Computed values

With PBEsol, we obtain for As2Se3 (Pnma) a volume per atom of 23.6 A^3/atom. As measured, As2Se3 (P21/c) has a volume of 25.93 Å³/atom (diffraction).
With r2SCAN, we obtain for Cs4Cl3Br (I4/mmm, No. 139) a volume per atom of 44.5 A^3/atom.
With r2SCAN, we obtain for Fr2RbNbTe4 (I-42m, No. 121) a volume per atom of 49.1 A^3/atom.
Calculations on Mg2AlGa3Te8 (C2, No. 5) with r2SCAN yield a volume per atom of 32.7 A^3/atom.
With SevenNet-0 (machine-learned potential), we obtain for Ti2CoNi (Amm2, No. 38) a volume per atom of 13.5 A^3/atom.
With r2SCAN, we obtain for Y2N (I4_1/amd, No. 141) a volume per atom of 20.8 A^3/atom.
With r2SCAN, we obtain for RuIrO4 (I4_1md, No. 109) a volume per atom of 10.5 A^3/atom.
Calculations on NbMo6 (R-3m, No. 166) with PET-MAD-S 1.6 (machine-learned potential) yield a volume per atom of 16.0 A^3/atom.
With EAM (force field), we obtain for Ta2Co3Cu3 (Cm, No. 8) a volume per atom of 12.4 A^3/atom.
Calculations on ScSbTe (Pnma, No. 62) with PET-OMAD-S (machine-learned potential) yield a volume per atom of 24.5 A^3/atom.
With optB88-vdW, we obtain for Ag2CrBr6 (R-3, No. 148) a volume per atom of 26.6 A^3/atom.
With MACE-MPA-0 (machine-learned potential), we obtain for V4SiSb2 (I4/mcm, No. 140) a volume per atom of 16.2 A^3/atom.
Calculations on Mg2Cu (Fddd) with PBEsol yield a volume per atom of 17.6 A^3/atom. When it is measured, the volume is 18.22 Å³/atom (diffraction).
Calculations on Ti8V3CrIr4 (Pm-3m, No. 221) with PBEsol yield a volume per atom of 14.3 A^3/atom.
Calculations on AuSnBi (R3, No. 146) with r2SCAN yield a volume per atom of 27.0 A^3/atom.
With r2SCAN, we obtain for Ti2FePtSb2 (I-42d, No. 122) a volume per atom of 18.3 A^3/atom.
With HSE06, we obtain for rutile MgF2 a volume per atom of 11.0 A^3/atom. Experiment gives it a volume of 10.87 Å³/atom (diffraction).
With r2SCAN, we obtain for TlNO2 (P3_121, No. 152) a volume per atom of 16.3 A^3/atom.
Calculations on ZnCdSi2As4 (C2, No. 5) with PBEsol yield a volume per atom of 22.6 A^3/atom.
With r2SCAN, we obtain for Mg2Au3Ag3 (Immm) a volume per atom of 17.5 A^3/atom.
With SevenNet-0 (machine-learned potential), we obtain for Sr5O4 (I4/m, No. 87) a volume per atom of 20.4 A^3/atom.
With r2SCAN, we obtain for Ca2GeAs2 (Cmc21) a volume per atom of 24.4 A^3/atom.
Calculations on PbAl2O4 (Ama2, No. 40) with PBEsol yield a volume per atom of 14.2 A^3/atom. In experiments on PbAl2O4 (Ama2), the volume is 14.14 Å³/atom (diffraction).
Calculations on TiTcCoSn (F-43m, No. 216) with MACE-MPA-0 (machine-learned potential) yield a volume per atom of 14.9 A^3/atom.
With PBEsol, we obtain for SrCaCuSb (I-4m2, No. 119) a volume per atom of 26.8 A^3/atom.
Calculations on FePdNi2Pt (P1, No. 1) with PBEsol yield a volume per atom of 12.5 A^3/atom.
Calculations on PtCoCu2Al4 (I4/mmm, No. 139) with rVV10 yield a volume per atom of 13.4 A^3/atom.
With r2SCAN, we obtain for Pt3In2Sb (Cmcm, No. 63) a volume per atom of 20.4 A^3/atom.
Calculations on Pd2SnSe3 (P-3m1, No. 164) with PET-OMat-S (machine-learned potential) yield a volume per atom of 21.9 A^3/atom.
With r2SCAN, we obtain for Zn6Sb3AsO12 (Pc) a volume per atom of 16.1 A^3/atom.
With SevenNet-l3i5 (machine-learned potential), we obtain for Co4CuAl5 (C2/m, No. 12) a volume per atom of 12.0 A^3/atom.
With PET-OMAD-S (machine-learned potential), we obtain for Li2CdSiTe4 (I-42m, No. 121) a volume per atom of 29.7 A^3/atom.